First-principles data

According to r2SCAN+rVV10, the (11-20) surface of CaNiSi2 (P63/mmc) (7.7 Å film) has a D(E) averaged from about 0.2 eV below to about 0.2 eV above E$_{F}$ of 0.390 states/eV per atom.
According to SevenNet-0 (machine-learned potential), a neutral vacant nitrogen site (site 1 of 4) in Ga$_{2}$AlN$_{2}$As (Pm, #6) (24-atom cell, from the pure elements) has an E$_{f}$ of 1.1 eV.
At the HSE06 level, the (11-20) surface of YAgAl (P-6m2) (11.4 Å film) shows a calculated band gap of 0.0 eV.
At the HSE06 level, Al4Sb3P (P-43m) shows a calculated widest gap in the density of states around E$_{F}$ of 1.491 eV and a calculated HOMO-LUMO gap of 1.491 eV.
At the GAM level, Hg$_{2}$Zn$_{3}$Se$_{4}$Te (Imm2, #44) (remark: doubtful: the gap is so narrow that the bands may be crossed or inverted) shows a calculated band gap of 0.0 eV.
At the r2SCAN level, a (0001)-oriented C40 NbSi$_{2}$ surface (P6$_{2}$22, #180) (11.0 Å film) shows a calculated band gap of 0.0 eV. As measured, bulk NbSi2 (P6222) has a band gap of 0 eV (a metal, no gap).
At the HSE06 level, δ-AuSn shows a D(E) averaged from about 0.4 eV below to about 0.4 eV above E$_{F}$ of 0.274 states/eV per atom.
According to r2SCAN+rVV10, a manganese-for-lithium substitution (site 2 of 2) in Cs$_{2}$Li$_{3}$GaO$_{4}$ (Ibam, #72) (1 in 12) has a cell spin magnetic moment of 4.032 μB and a largest on-site spin moment of 3.690 μB.
According to PBEsol, a (100)-oriented Cd$_{2}$ZnTe$_{3}$ surface (C2, #5) (13.5 Å film) has an ionization energy of 5.2 eV.
According to HSE06, a (010)-oriented Ir$_{2}$Ni surface (Immm, #71) (12.9 Å film) has a calculated band gap of 0.0 eV.
At the PBEsol level, Ta3SiGe4 (P-43m) shows a V/N of 24 Å³/atom.
At the HSE06 level, CsRbNiCl$_{5}$ (Imm2, #44) shows a largest on-site spin moment of 0.828 μB.
According to HSE06, the (10-11) surface of Ir3Zn2 (R-3m) (9.4 Å film) has a D(E) averaged from about 0.2 eV below to about 0.2 eV above E$_{F}$ of 0.439 states/eV per atom.
At the r2SCAN level, Ti$_{2}$FePtSb$_{2}$ (I$\bar{4}$2d, #122) shows a calculated direct band gap of 1.046 eV.
At the r2SCAN level, a neutral vacant nitrogen site (site 7 of 8) in Hf$_{6}$ZrNbN$_{8}$ (Cm, #8) (48-atom cell) shows a mean outward NN displacement Δr around the defect of 0.027 Å.
At the LDA level, Sb substituting for Bi (site 1 of 2) in Ca2Bi2O7 (Imma) (1 in 8) shows a calculated widest gap in the density of states around E$_{F}$ of 0.386 eV and a calculated HOMO-LUMO gap of 0.386 eV.
At the optPBE-vdW level, the (010) surface of AgCuAl (P21/m) (6.6 Å film) (remark: doubtful) shows an E$_{vac}$ − E$_{F}$ of 4.6 eV.
At the r2SCAN level, a neutral Al vacancy (site 6 of 6) in Al6BP7 (R3m) (56-atom cell) shows a mean outward NN displacement Δr around the defect of 0.003 Å and a maximum host-atom displacement Δr$_{max}$ of 0.143 Å.
According to r2SCAN+D3(BJ), a two-dimensional structure of Sn$_{2}$WMo$_{2}$S$_{10}$ (Cm, #8) (2 layers) has a cleaving energy of 0.4 J/m².
According to r2SCAN, neutral silver on the scandium site in Sc$_{2}$FeAg (P4/mmm, #123) (32-atom cell) has a D(E) averaged from about 0.4 eV below to about 0.4 eV above E$_{F}$ of 0.505 states/eV per atom.
According to HSE06, a two-dimensional structure of MgBi$_{2}$Te$_{4}$ has an E$_{vac}$ − E$_{CBM}$ of 3.9 eV.
According to PET-OMAD-S+D3(BJ) (machine-learned potential), TiSn4S8Se2 (C2/m) (remark: without LO-TO splitting) has a highest phonon wavenumber at q = 0 (without LO–TO splitting) of 331 cm-1.
According to r2SCAN, a (11$\bar{2}$0)-oriented InBi surface (P$\bar{6}$m2, #187) (15.4 Å film) has a D(E) averaged from about 0.2 eV below to about 0.2 eV above E$_{F}$ of 0.411 states/eV per atom.
According to WC, Ti$_{8}$Si$_{2}$C$_{3}$N$_{3}$ (P$\bar{3}$m1, #164) (remark: doubtful: it includes the strain energy of another functional's geometry) has a ΔE$_{f}$ of -1.3 eV/atom.